When NdMg₂ (space group Fd3̄m, #227) is calculated with DFT-r2SCAN, the formation energy per atom is -0.1 eV per atom. We ran DFT-PBE on RbNi₂P₂ (space group I4/mmm, #139) and found that its formation energy per atom is -0.5 eV per atom. We ran r2SCAN+rVV10 on BiCdO2Cl (space group P21/m) and found that its mass density is 6.81 g cm⁻³, its energy relative to the most stable decomposition products is 35 meV/atom and its cohesion energy is 3.58 eV per atom. We ran BEEF-vdW on LiBa₂P (space group P6₃/mmc, #194) and found that its formation energy per atom is -0.7 eV per atom. We ran VASP (HSE06 single points, Freysoldt) on threefold O beside Sn and La in polar HfO2 at Δμ(O) = −2 eV and found that its thermodynamic trap depth for the first electron is 0.842 eV, its vertical trap depth of the first electron is 2.11 eV, its U value of the defect is -0.446 eV and its binding energy Eb is -0.00182 eV. When Lu₃Pd (space group Pnma, #62) is calculated with DFT-r2SCAN, the calculated VBM–CBM gap is 0.0 eV. We ran VASP (PBEsol, Makov-Payne) on the 4-fold vacancy in ZrO₂ (Δμ(O) = −1 eV) and found that its E_relax for the first trapped electron is 0.976 eV, its vertical trap depth of the first electron is 2.40 eV, its U value of the defect is 0.334 eV and its binding energy Eb is 0.000 eV. We ran DFT-PBE on LaAuSi (space group P6₃/mmc, #194) and found that its volume is 24 A^3/atom. We ran r2SCAN+rVV10 on Cu₂B₃N₃I₂ (space group P321, #150) and found that its total magnetic moment per atom is 0.0 μB/atom. When ThAuAs (space group P4/nmm) is calculated with r2SCAN+rVV10, the mass density is 11.53 g cm⁻³, the cohesion energy is 5.47 eV per atom and the DOS at the Fermi level is 0.14 per eV per atom. We ran DFT-r2SCAN on MgCo6P4 (space group P-6m2) and found that its formation energy per atom is -0.5 eV per atom. When CeRh₂Ir (space group P4/mmm, #123) is calculated with DFT-PBE, the mass density is 13.28 g cm⁻³, the energy relative to the most stable decomposition products is 27 meV/atom, the cohesion energy is 6.37 eV per atom and the DOS at the Fermi level is 0.79 per eV per atom. When InSnF3 (space group R-3) is calculated with optB86b-vdW, the volume is 22 A^3/atom. We ran DFT-HSE06 on Tl2CaO4 (space group Cmcm) and found that its calculated smallest direct band-gap energy Eg,dir is 1.32 eV. We ran DFT-PBE on the O-bridged dimer structure H₃CO-Si-O-Si-NH₂ and found that its sum of the strain and steric energies is -0.19 eV per dimer. When MgZn2-type Cu₂Cd is calculated with DFT-r2SCAN, the calculated VBM–CBM gap is 0.0 eV. We ran DFT-r2SCAN on Li₂NiO₃ (space group C2/m, #12) and found that its formation energy per atom is -1.7 eV per atom. We ran r2SCAN+rVV10 on the (101) surface of LaRhSb (space group Pnma) and found that its E_surf is 1.1 J/m^2. When NaBH3 (space group C2/m) is calculated with DFT-r2SCAN, the total magnetic moment per atom is 0.0 μB/atom. We ran DFT-r2SCAN on Na3PO4 (space group I-42m) and found that its calculated VBM–CBM gap is 4.7 eV. When Sn₈IF₃₁ (space group P4mm, #99) is calculated with optB86b-vdW, the volume is 16 A^3/atom. We ran r2SCAN+rVV10 on CaLaRh₂Si₂ (space group P4/nmm, #129) and found that its total magnetic moment per atom is 0.0 μB/atom. We ran r2SCAN+rVV10 on BaP₃ (space group C2/m, #12) and found that its volume is 25 A^3/atom. When Ca2YPt (space group P21/c) is calculated with DFT-r2SCAN, the total magnetic moment per atom is 0.0 μB/atom. When TlSbO₂ (space group C2/m, #12) is calculated with r2SCAN+rVV10, the volume is 20 A^3/atom. We ran DFT-r2SCAN on lanthanum oxytelluride (space group I4/mmm, #139) and found that its mass density is 6.47 g cm⁻³, its energy relative to the most stable decomposition products is -220 meV/atom and its cohesion energy is 6.46 eV per atom. We ran DFT-r2SCAN on yttrium gallium garnet (space group Ia3̄d, #230) and found that its volume is 12 A^3/atom. In the lab, Y3Ga5O12 (Ia-3d) shows a volume of 11.55 Å³/atom (diffraction). We ran HSE06 defect energies in mass action on aluminum-doped 4H-SiC with a doping concentration of 10^19.3 cm⁻³, grown at 1900 °C and anion share 1 (remark: in holes, at the solubility limit) and found that its log10 of the doping limit per cubic centimeter is 18.85. When bismuth uranate (space group Immm, #71) is calculated with DFT-r2SCAN, the mass density is 10.17 g cm⁻³, the energy relative to the most stable decomposition products is 51 meV/atom and the cohesion energy is 5.19 eV per atom. When CsAu₂Zn₂ (space group I4/mmm, #139) is calculated with r2SCAN+rVV10, the mass density is 9.16 g cm⁻³, the cohesion energy is 2.50 eV per atom and the DOS at the Fermi level is 0.28 per eV per atom. When NC–Si–S–Si–H dimers is calculated with DFT-PBE, the sum of the strain and steric energies is 0.41 eV per dimer and the ionization energy EI is 6.98 eV. We ran HSE (33% exact exchange) defect energies in mass action on GaSb (dopant: Zn, doping density: 10^19.4/cm³, growth: 500 °C at anion share 0.65) (remark: in holes, at the solubility limit) and found that its log10 of the doping limit per cubic centimeter is 20.38.